Computed values

Task: estimate the SevenNet-0 (machine-learned potential) result for Co4SrGe6 (space group I-42m, No. 121).
Answer: volume per atom 16.0 Å³/atom

Task: estimate the HSE06 result for the (101) surface of Nb4CrSi3 (space group I4/mcm) (10.9 Å film).
Answer: DOS near EF (about ±0.2 eV) 0.400 states/eV per atom

Q: What does PBEsol give for a (311) slab of fluorite-type platinum dialuminide (3.6-Å-thick slab)?
A: The DOS near EF (about ±0.2 eV) is 0.679 states/eV per atom.

Q: What does PBEsol give for Cu4Ca3Si2 (space group C2/m, No. 12)?
A: The DOS near EF (about ±0.2 eV) is 0.429 states/eV per atom, the shear modulus (VRH average) is 26.30 GPa, the E_Hill is 68.69 GPa, the Poisson's ratio (Voigt–Reuss–Hill average) is 0.306, the vL (polycrystal) is 4.739 km s⁻¹ and the shear sound speed (polycrystalline) is 2.505 km s⁻¹.

Q: What does HSE06 give for a (010) slab of Cu2ThBa2Se5 (space group C2/m, No. 12) (6.3-Å-thick slab)?
A: The calculated energy band gap is 1.09 eV.

Task: estimate the HSE06 result for a (110) slab of MoW2 (space group I4/mmm, No. 139) (11.1-Å-thick slab).
Answer: vacuum work function 4.82 eV

In the lab, Li2O (Fm-3m) shows a volume of 8.22 Å³/atom (diffraction).
Task: estimate the PET-OMAD-S (machine-learned potential) result for Li2O (lithium oxide) (space group Pnma, No. 62).
Answer: volume per atom 7.6 Å³/atom

Q: What does r2SCAN give for Ga substituting for Si (4-fold site) in PuIr2Si2 (space group P4/nmm) (12.5% Ga) (remark: not the ground state)?
A: The DOS near EF (about ±0.4 eV) is 0.871 states/eV per atom, the spin polarization P close to the Fermi level is 46.26 %, the total spin moment per cell is 20.28 Bohr magnetons and the largest on-site spin moment is 4.930 Bohr magnetons.

Q: What does r²SCAN+SOC give for Zn incorporated on the Ge sublattice in Mo2W3Ge2Si8 (space group C2/m, No. 12) (sublattice concentration 1/6)?
A: The DOS near EF (about ±0.4 eV) is 0.200 states/eV per atom.

Q: What does HSE06 give for BaHfSe3 (space group Cmcm)?
A: The length of lattice vector a is 5.198 angstrom, the lattice parameter b is 21.71 angstrom, the unit cell dimension c is 5.253 angstrom, the density is 6.191 g/cm3, the ⟨dNN⟩ is 2.719 angstrom and the shortest interatomic distance is 2.541 angstrom.

Q: What does HISS give for the (100) surface of GaB2P3 (space group Imm2) (5.1 Å film)?
A: The ionization potential (IP) is 6.40 eV.

Task: estimate the HSE06 result for a neutral In-on-As antisite (site 7 of 7) in In7AlPAs7 (space group Pmm2) (32-atom cell).
Answer: calculated occupied-unoccupied gap 0.000 eV

Task: estimate the MS-B86bl result for Ta incorporated on the Nb sublattice in MoW2Nb (space group Fm-3m, No. 225) (with 25% tantalum).
Answer: DOS near EF (about ±0.4 eV) 0.432 states/eV per atom

Task: estimate the PBEsol result for Sn3Ge5 (space group Fmm2, No. 42).
Answer: DOS near EF (about ±0.4 eV) 0.100 states/eV per atom

Task: estimate the mBEEF result for Ti substituting for Zr in HfZrSbAs (space group P63mc) (1 in 8) (remark: doubtful: it includes the strain energy of another functional's geometry).
Answer: energy of substitution 0.72 eV

Q: What does MACE-MPA-0 (machine-learned potential) give for Ti2ZrN3 (space group C2/m, No. 12)?
A: The shear modulus (VRH average) is 124.3 GPa, the E_Hill is 317.3 GPa, the maximum phonon frequency at Γ (simulation cell) is 544.9 cm⁻¹, the Poisson's ratio (Voigt–Reuss–Hill average) is 0.277, the vL (polycrystal) is 8.199 km s⁻¹ and the shear sound speed (polycrystalline) is 4.555 km s⁻¹.

Task: estimate the SevenNet-0 (machine-learned potential) result for a (11-20) slab of AlNb4C2P (space group P-6m2, No. 187) (4.8-Å-thick slab).
Answer: surface energy per unit area 2.16 J m-2

Task: estimate the r2SCAN result for a (11-20) slab of Zn3Mg2Se4Te (space group R3m, No. 160) (4.1-Å-thick slab).
Answer: E_vac − E_CBM 3.08 eV

Task: estimate the rev-vdW-DF2 result for Na incorporated on the Pt sublattice in 1T-platinum disulfide (space group P-3m1, No. 164) (sublattice concentration 1/9) (remark: doubtful).
Answer: total spin moment per cell 0.481 Bohr magnetons and largest on-site spin moment 0.047 Bohr magnetons

Q: What does PBEsol give for Pt incorporated on the Ni sublattice (site 3 of 5) in Cu5Ni7 (space group Pmm2, No. 25) (sublattice concentration 1/21)?
A: The DOS near EF (about ±0.4 eV) is 1.227 states/eV per atom, the spin polarization P close to the Fermi level is -33.52 %, the total spin moment per cell is 7.068 Bohr magnetons and the largest on-site spin moment is 0.445 Bohr magnetons.

Task: estimate the LDA result for a (11-20) slab of Au2GeSb (space group R-3m, No. 166) (4.0-Å-thick slab).
Answer: DOS near EF (about ±0.2 eV) 0.427 states/eV per atom

Q: What does PET-MAD-S 1.6 (machine-learned potential) give for Rh3PtAl4 (space group P4/mmm) (remark: doubtful: it relaxed to a cell whose proportions differ from the given one's by over 8%)?
A: The volume per atom is 13.6 Å³/atom.

Q: What does PBEsol give for C incorporated on the O sublattice (6-fold site) in Nb2SrBa3O9 (space group P-3m1, No. 164) (sublattice concentration 1/18)?
A: The calculated occupied-unoccupied gap is 0.082 eV.

Q: What does HSE06 give for Rb incorporated on the K sublattice in RuScK2O6 (space group Fm-3m, No. 225) (sublattice concentration 1/8) (remark: doubtful: it includes the strain energy of another functional's geometry)?
A: The energy of substitution is 0.41 eV.